Calculated properties

Crystal	Space group	System	Theory	Remark	Result	expt.
Br5Pb2Rb	I4/mcm	on the r2SCAN+rVV10 structure	G₀W₀@r2SCAN	-	calculated smallest direct band-gap energy Eg,dir 4.88 eV	optical gap 3.42 eV (polarized optical absorption edge)
hcp Dy	P63/mmc	-	BLYP	-	elastic stiffness constant C33 77.0 GPa; elastic stiffness constant C44 22.8 GPa; elastic stiffness constant C66 22.7 GPa	C33 78.6 GPa (295 K, measured values compiled by Hearmon), C44 24.7 GPa (single crystal, 300 K), C66 26.4 GPa (hexagonal, single crystal, 4.2 K)
barite (BaO4S)	-	-	DFT-LDA	-	bulk modulus B0 68 GPa	bulk modulus 54.5 GPa (barite)
t-Na3PS4	-	-	PBE+D3	without LO-TO splitting	highest Γ-point phonon frequency 549 cm⁻¹	highest zone-centre phonon 570 cm⁻¹ (powder, 100 K, Raman)
skutterudite CoSb3	-	-	revPBE+D3	without LO-TO splitting	highest Γ-point phonon frequency 288 cm⁻¹	highest zone-centre phonon 275 cm⁻¹ (skutterudite, infrared-active Fu mode, far-infrared reflection)
T1-Mo5Si3	-	-	r2SCAN+D4	-	formation energy -0.43 eV per atom	formation enthalpy -67 kcal/mol (tetragonal T1, 298 K)
NdFeO3	Pnma	-	vdW-DF2	-	unit-cell edge length a 5.809 Å; cell parameter along the b axis 7.930 Å; c lattice constant 5.561 Å	a = 5.589, b = 7.762, c = 5.449 Å (293 K, diffraction, on the paper's own axes)
CuCrO2	R-3m	-	optB88-vdW	-	formation energy -1.66 eV per atom	formation enthalpy -670.8 kJ/mol (delafossite 3R, powder, 298 K, third-law analysis of literature emf data with measured heat capacity)
Al4W	Cm	-	MS2	-	atomic volume 15.8 Å3/atom	-
Yb-211 (BaCuO5Yb2)	-	-	GGA-PBEsol	-	elastic stiffness constant C33 171 GPa; elastic stiffness constant C44 58.2 GPa; elastic stiffness constant C66 49.5 GPa	-
D022 Al3Ta	-	-	HSE06+D3	-	atomic volume 15.0 Å3/atom	volume 15.75 Å³/atom (293 K, diffraction)
Ag2Mo2O7	P-1	-	RPBE	it relaxed far from the starting structure	calculated smallest direct band-gap energy Eg,dir 2.67 eV	smallest direct gap 2.71 eV (diffuse reflectance)
luberoite (Pt5Se4)	-	-	r²SCAN	-	crystal cohesive energy 4.64 eV per atom	-
B2 GaNi	-	-	vdW-DF-cx	-	atomic volume 12.0 Å3/atom	volume 12.02 Å³/atom (diffraction)
O2Zr	P42/nmc	on the r2SCAN+D4 structure	r²SCAN	-	clamped-ion dielectric permittivity ε(∞) 5.08	electronic permittivity 4.9 (tetragonal, average over directions)
filled skutterudite LaP12Ru4	-	-	PBE0	-	bulk modulus B0 186 GPa	bulk modulus 172 GPa (powder, high-pressure synchrotron XRD)
Ni3O8V2	Cmce	-	HSEsol	-	calculated smallest direct band-gap energy Eg,dir 4.00 eV	band gap 2.35 eV (Kagome staircase, commensurate antiferromagnetic state, single crystal, 1.6 K, optical absorption)
cubic BaF2	-	-	PET-OMat (a learned potential that was trained on PBE), at its own relaxed structure and not DFT's	-	formation energy -3.86 eV per atom	formation enthalpy -287 kcal/mol (fluorite type, 298 K)
UB2	P6/mmm	-	r2SCANh	-	U spin magnetic moment ms 1.12 μ_B	-
Ca3Ga3O14Si2Ta	P321	-	PBE0	-	isotropic shear modulus 36.1 GPa; E (polycrystalline average) 97.7 GPa; polycrystalline Poisson's ratio ν 0.351; elastic stiffness constant C11 157 GPa; elastic stiffness constant C12 74.1 GPa; elastic stiffness constant C13 77.6 GPa	C11 159.8 GPa (4.2 K, ultrasonic pulse-echo), C12 83.15 GPa (4.2 K, ultrasonic pulse-echo), C13 85.5 GPa (impedance and pulse-echo)
cubic CdS	F-43m	-	optB88-vdW	-	bulk modulus B0 56 GPa	CdS (P63mc): bulk modulus 62 GPa
CrF3	R-3c	-	r2SCANh	in its own antiferromagnetic order	total magnetic moment per atom 0.00 μB per atom	-
Bi2CaMg2	P-3m1	on the r2SCAN+rVV10 structure	HSE06 with spin-orbit coupling	-	calculated band-gap energy 0.51 eV	-
filled skutterudite Fe4LaSb12	-	-	vdW-DF2	-	Fe spin magnetic moment ms 0.41 μ_B	-